compound & space group & system & theory & remark & formation energy [eV/atom] & experiment \\
\hline
In₂CO & R3m & - & WC & doubtful: it includes the strain energy of another functional's geometry & -0.1 & - \\
GaInSe₂ & R3m & - & r²SCAN+D3(BJ) & - & -0.6 & - \\
PbSnSr₂O₆ & P4mm & - & GGA-PBEsol & - & -2.0 & - \\
CuY₂O₄ & I4/mmm & - & MACE-MPA-0 (machine-learned potential) & - & -2.8 & - \\
Co4GeSi & Pmc21 & spins ferromagnetic & GGA-PBEsol & - & -0.4 & - \\
GeV₂Te₄ & I-4m2 & - & GGA-PBEsol & - & 0.0 & - \\
CrB-type AlHf & - & - & LDA & doubtful: it includes the strain energy of another functional's geometry & -0.4 & formation enthalpy = -79.79 kJ/mol, or -0.4135 eV/atom (direct synthesis calorimetry) \\
In5AlP2Sb4 & P3m1 & - & GGA-PBEsol & doubtful: it includes the strain energy of another functional's geometry & -0.1 & - \\
TiPSe₃ & R-3 & - & PBE+D3(BJ) & - & -0.5 & - \\
NiCo₅Ti₄ & P4/mmm & - & LDA & doubtful: it includes the strain energy of another functional's geometry & -0.3 & - \\
CoAgSi2 & Pmn21 & - & GGA-PBE & - & 0.0 & - \\
zincblende GaN & F-43m & - & GGA-PBEsol & - & -0.6 & GaN (P63mc): formation enthalpy = -0.81 eV/atom (298 K, thermochemical tables) \\
CdGeS₂ & I4/mcm & - & rev-vdW-DF2 & - & -0.2 & - \\
w-BN & P6₃mc & - & WC & doubtful: it includes the strain energy of another functional's geometry & -1.6 & formation enthalpy = -263.2 kJ/mol (powder, 298.15 K, fluorine bomb calorimetry) \\
MoRuCuAl6 & I4mm & - & PET-OMat-S (machine-learned potential) & - & 0.0 & - \\
BiTl & R-3m & - & r²SCAN & doubtful: it includes the strain energy of another functional's geometry & 0.1 & - \\
Ga₅PAs₃Sb & R3m & - & SevenNet-l3i5 (machine-learned potential) & - & -0.3 & - \\
Ni₄Y₃Ge₆ & P2₁/m & - & GGA-PBE & - & -0.7 & - \\
NiTaH & Amm2 & - & GGA-PBEsol & - & -0.1 & - \\
Pb₂TiO₆ & C222 & - & GGA-PBEsol & - & -1.3 & - \\
MoWTa₂P₄ & P3m1 & - & GGA-PBE & doubtful: it includes the strain energy of another functional's geometry & -0.7 & - \\
Al₃Te₄ & Fd-3m & - & PBE+D3 & - & -0.3 & - \\
Sn₂CuAg & P3m1 & - & MACE-MPA-0 (machine-learned potential) & - & 0.0 & - \\
TaBiO₄ & Cmmm & - & GGA-PBE & doubtful: it includes the strain energy of another functional's geometry & -2.0 & - \\